Computed values

crystal & symmetry & system & observed & functional & remark & top optical phonon [cm-1] \\
\hline
Au$_2$Cs$_2$KP$_2$Rb & Pm, No. 6 & under 8 GPa pressure & - & HISS+SOC & without LO-TO splitting & 371 \\
Ga2B4As3Sb3 & P3m1 & +2% biaxial strain in the (0001) plane, other dimensions held & - & PET-OMat-S (machine-learned potential) & without LO-TO splitting & 622 \\
Cu$_2$InTa & Fm$\bar{3}$m, No. 225 & - & - & DFT (r2SCAN) & without LO-TO splitting & 183 \\
LaSn$_2$ & P$\bar{3}$m1, No. 164 & in the SrSn$_2$ lattice & - & PET-MAD-S 1.6 (machine-learned potential) & without LO-TO splitting & 146 \\
AgPtW & P4/nmm, No. 129 & biaxially strained by -1.2% in the (001) plane & - & DFT (r2SCAN) & without LO-TO splitting & 219 \\
Sb$_2$SnTe$_4$ & R$\bar{3}$m, No. 166 & uniaxially strained by -1.5% along [1$\bar{1}$00], zero transverse strain & unstrained Sb2SnTe4 (rhombohedral septuple-layer, R-3m): highest zone-centre phonon 162.4 cm⁻¹ (single crystal, 300 K, Raman) & r2SCAN+rVV10 & without LO-TO splitting & 171 \\
Ca2MgCo2 & Immm & on the lattice of Ca2MgRh2 & - & SevenNet-0 (machine-learned potential) & doubtful: it relaxed to a cell whose proportions differ from the given one's by over 8%; without LO-TO splitting & 238 \\
BiO$_4$P & Cmcm, No. 63 & under 6 GPa pressure & BiO4P (P21/c) at ambient pressure: highest zone-centre phonon 1076 cm⁻¹ (FTIR of powder) & DFT-PBEsol & without LO-TO splitting & 1060 \\
GeNa$_2$SnZn$_2$ & P$\bar{6}$m2, No. 187 & - & - & hybrid DFT (HSE06) & without LO-TO splitting & 197 \\
FeNi & Cmmm, No. 65 & - & - & DFT-PBEsol & without LO-TO splitting & 299 \\
HgS$_4$Te$_2$Zn$_5$ & R3, No. 146 & [11$\bar{2}$0], [0001] shear strain component = +3% & - & DFT-PBEsol & without LO-TO splitting & 317 \\
As$_2$BaRu & R$\bar{3}$m, No. 166 & - & - & DFT-PBEsol & without LO-TO splitting & 216 \\
Br$_6$KPb$_2$Tl & R3, No. 146 & - & - & DFT (r2SCAN) & without LO-TO splitting & 148 \\
Ni$_2$Si$_2$Y & I4/mmm, No. 139 & - & - & PET-OMat-S (machine-learned potential) & without LO-TO splitting & 393 \\
AlO$_6$Sr$_2$Zr & Fm$\bar{3}$m, No. 225 & - & - & DFT-PBEsol & without LO-TO splitting & 789 \\
Mo$_3$N$_4$W & P$\bar{6}$m2, No. 187 & +1.6% [11$\bar{2}$0] uniaxial strain & - & DFT (r2SCAN) & without LO-TO splitting & 586 \\
Pb$_3$Se$_4$Zn & I$\bar{4}$2m, No. 121 & - & - & SevenNet-0 (machine-learned potential) & without LO-TO splitting & 164 \\
black P & Cmce & -2.25% uniaxial strain along [100] & unstrained P (orthorhombic A17 black phosphorus, Cmce): highest zone-centre phonon 467 cm⁻¹ (Raman) & rVV10 & without LO-TO splitting & 465 \\
Fr$_2$I$_5$MoO & I4mm, No. 107 & uniaxially strained by -4.5% along [110], zero transverse strain & - & DFT (r2SCAN) & not the ground state; without LO-TO splitting & 979 \\
Au$_2$Cd$_2$La & I4/mmm, No. 139 & - & - & hybrid DFT (HSE06) & without LO-TO splitting & 139 \\
Ag$_2$AlTi & Fm$\bar{3}$m, No. 225 & - & - & PET-OMAD-S (machine-learned potential) & without LO-TO splitting & 231 \\
GeO$_4$Ti & Cmmm, No. 65 & - & - & DFT (LDA) & without LO-TO splitting & 822 \\
KAlGeO4 & I-4 & on the lattice of KAlSiO4 & - & hybrid DFT (HSE06) & without LO-TO splitting & 958 \\
Ni$_3$Pt & R$\bar{3}$m, No. 166 & - & - & EAM (force field) & without LO-TO splitting & 300 \\
Au$_7$Cu & Fm$\bar{3}$m, No. 225 & - & - & DFT (r2SCAN) & without LO-TO splitting & 160 \\
SScTi & P4/nmm, No. 129 & - & - & SevenNet-0 (machine-learned potential) & without LO-TO splitting & 276 \\
Ag$_2$CuSi & P4/mmm, No. 123 & - & - & MACE-MPA-0 (machine-learned potential) & without LO-TO splitting & 183 \\
PdRuSi$_2$ & Pmc2$_1$, No. 26 & - & - & PET-OMat-S (machine-learned potential) & without LO-TO splitting & 420 \\
Cu$_2$GaMg & P4/mmm, No. 123 & - & - & vdW-DF-cx & without LO-TO splitting & 300 \\
MgPd$_3$Pt$_2$ & P$\bar{3}$m1, No. 164 & in the MgPd$_3$Ag$_2$ lattice & - & PET-OMat-S (machine-learned potential) & without LO-TO splitting & 233 \\
CaIrLa$_2$ & R3m, No. 160 & under 6 GPa pressure & - & DFT (r2SCAN) & without LO-TO splitting & 160 \\
Br$_3$IPt$_2$ & P1, No. 1 & biaxially strained by -2% in the (001) plane & - & DFT (r2SCAN) & without LO-TO splitting & 239 \\